## AgO₂F (C222₁)
r2SCAN results
density of states N(E) averaged over approximately EF ± 0.2 eV: 0.143 states/eV per atom

## Cu₆TaVTe₈ (P4̄m2), +3% biaxial strain parallel to (110)
HSE06 results
strain along the (110) plane normal: -1.458 %

## Ba2MoO5 (I4mm)
r2SCAN results
conduction-band effective mass: 2.58 mₑ

## ordered TiSe₁.₅Te₀.₂₅S₀.₂₅ (P1)
HSE06+D3(BJ) results
density of states N(E) averaged over approximately EF ± 0.4 eV: 0.154 states/eV per atom

## MnPd₈ (I4/mmm), spin polarisation off
HSE06 results
cell volume per atom: 15 Å³ per atom

## Hf₃C₂ (P4/mbm)
LAK results
remark: doubtful: it includes the strain energy of another functional's geometry
ΔHf: -0.3 eV/atom

## Y₃TaO₇ (Cmcm), +2.25% shear, axes [001] and [100]
GW (G₀W₀@r²SCAN) results
theoretical Eg: 5.5 eV

## C₉H₃Cl₂NO₂S (C2/c), under an applied pressure of 1.5 GPa
rVV10 results
cell volume per atom: 12 Å³ per atom
experiment: C9H3Cl2NO2S (C2/c) at ambient pressure: volume = 13.11 Å³/atom (120 K, diffraction)

## Hf₄Ni₃ (P6/mmm)
PBEsol results
bulk elastic modulus: 155 GPa

## Cs₄RbCuSb₂ (R3̄m), +2% [11̄00] uniaxial strain
LDA results
remark: doubtful: the gap is so narrow that the bands may be inverted
conduction-band effective mass: 0.16 mₑ

## ordered Sr₀.₅Ca₀.₅Co₂As₂ (I422)
HSE06 results
density of states N(E) averaged over approximately EF ± 0.2 eV: 0.259 states/eV per atom

## Hf2VTe6 (C2/m)
HSE06+D3(BJ) results
density of states N(E) averaged over approximately EF ± 0.2 eV: 0.177 states/eV per atom
spin polarisation near the Fermi level: 6.65 %
highest spin magnetic moment among all atomic sites: 1.963 μB

## rutile NbO2 (P42/mnm)
HISS results
bulk elastic modulus: 284 GPa
experiment: NbO2 (tetragonal, I41/a): bulk modulus = 234.19 GPa (296 K, isothermal, Hill average from single-crystal constants, ultrasonic pulse)

## Sc₂Ti₂ReAl₃ (I4̄m2)
r2SCAN results
cell volume per atom: 17 Å³ per atom

## YCoIn5 (P4/mmm), +2.4% uniaxial strain along [001]
HSE06 results
density of states N(E) averaged over approximately EF ± 0.2 eV: 0.277 states/eV per atom

## Na₂PtC₆N₆ (P3̄1m), (0001)-plane biaxial strain: +1.5%, cell clamped out of plane
SCAN results
conduction-band effective mass: 3.44 mₑ

## V6WSi (Pm-3)
PBEsol results
Poisson's ratio νH in the Hill approximation: 0.321
isotropic aggregate VP: 6.355 km s⁻¹
transverse wave speed cT in a polycrystalline solid: 3.261 km s⁻¹
θD^el: 460.0 K

## Ca₂Ir₄GaSi₃ (P4̄m2)
SevenNet-l3i5 (machine-learned potential) results
modulus of rigidity (Hill average): 36.94 GPa
Young's modulus (Voigt–Reuss–Hill average): 102.9 GPa
elastic modulus C11: 209.1 GPa
elastic modulus C12: 131.7 GPa
elastic modulus C13: 137.4 GPa
elastic modulus C33: 210.4 GPa

## Co2Ru2Ni3 (R3m)
SevenNet-l3i5 (machine-learned potential) results
elastic modulus C44: 66.31 GPa
Poisson's ratio νH in the Hill approximation: 0.318
isotropic aggregate VP: 5.514 km s⁻¹
transverse wave speed cT in a polycrystalline solid: 2.848 km s⁻¹
θD^el: 414.8 K

## Co₃P (I4̄), lattice parameters set to Mn₃P values
HSE06 results
net magnetic moment μ: 1.0 Bohr magnetons per atom

## Pd₉Ni₂Te (P4/mmm)
HSE06 results
net magnetic moment μ: 0.4 Bohr magnetons per atom

## C₂₈H₁₆N₂ (C2/c)
HSE06+D3 results
longest C bond length in the first coordination shell: 1.428 Å

## RbCrSe2O8 (P-3), on the lattice of RbCrS2O8
r2SCAN results
mean nearest-neighbour distance: 1.775 Å
⟨d⟩ from the Se site to its 4 NNs: 1.652 Å

## C₂₀H₁₇N₃O₃ (P1), under an applied pressure of 2 GPa
LDA results
remark: doubtful
conduction-band effective mass: 4.11 mₑ

## ordered GaSe₀.₅S₀.₅ (P3̄m1)
GW (G₀W₀@PBE) results
theoretical Eg: 2.2 eV

## TiVGe (I4/mmm)
LDA results
density of states N(E) averaged over approximately EF ± 0.2 eV: 0.580 states/eV per atom

## Sc2Cu2Al2InSn (Cmmm)
HSE06 results
theoretical Eg: 0.0 eV

## CaLaSe₂ (P4/mmm), -0.75% biaxial strain parallel to (001)
HSEsol+SOC results
theoretical Eg: 0.0 eV

## VTi₂Si₃C₆ (P3m1)
r2SCAN results
lattice parameter a: 3.166 Å
unit-cell parameter c: 15.85 Å
mass density: 3.658 g/cm3
mean nearest-neighbour distance: 1.922 Å
shortest bond length from Si to its first coordination sphere: 1.885 Å
longest Si bond length in the first coordination shell: 1.922 Å

## Li₂CaAg₂As₂ (R3̄m), -0.75% [0001] uniaxial strain
mBEEF results
density of states N(E) averaged over approximately EF ± 0.2 eV: 0.086 states/eV per atom
strain-induced change in total energy: 0.353 meV per atom
uniaxial stress (tension positive): -0.655 GPa

## NbW₂Pt₂Al₄ (C222), under an applied pressure of 4 GPa
PET-OMAD-S (machine-learned potential) results
cell volume per atom: 15 Å³ per atom

## BiTlSeTe (P6̄m2)
BEEF-vdW results
ΔHf: -0.4 eV/atom